Simulation summary

1. HfSnTe2S2 (P2/m): r2SCAN+D3(BJ) near-Fermi-level density of states (DOS, window half-width ≈ 0.4 eV) 0.225 states/eV per atom, mixing energy relative to HfSnS4 and HfSnTe4 in the P2/m structure -13.15 meV per atom
2. (110) zinc-blende Si0.5Ge0.5 surface, 9.8 Å thick hydrogen-passivated film: PBEsol CBM depth below vacuum 3.5 eV
3. ZrSiN2O (Cm): SevenNet-0 (machine-learned potential) Debye temperature ΘD from the average sound velocity 514.1 K
4. LiAg3 (I4/mmm), (100) surface, 5.9 Å film: PBE+D4 (remark: doubtful) near-Fermi-level density of states (DOS, window half-width ≈ 0.2 eV) 0.357 states/eV per atom
5. (10-10) MgNi2O3 surface (P-3m1), 10.3 Å thin film: PBEsol (remark: doubtful) surface energy γ 1.5 J m⁻²
6. A15 Zr3Au, Pd_{Au}, substitution level 1/8: PET-OMat-S (machine-learned potential) energy of substitution 0.2 eV
7. 2H-silicon carbide (P6_3mc): PBE V/N 11 A^3/atom [expt.: volume 10.34 Å³/atom (diffraction)]
8. Ca3MgSe4 (Pm-3m): SevenNet-0 (machine-learned potential) polycrystalline transverse sound velocity 2.632 km/s, Debye temperature ΘD from the average sound velocity 297.8 K
9. Hg2MnReO6 (Fm-3m): r2SCAN (remark: not the ground state) V/N 12 A^3/atom
10. La2Zn6SnGe2 (Amm2): PBEsol V/N 20 A^3/atom
11. (100) ordered InSe0.5S0.5 surface (Pmn2_1), 8.1 Å thin film: MS2 CBM depth below vacuum 4.4 eV
12. Li4V2MoWO8 (P-1): r2SCAN ΔEf -2.2 eV atom⁻¹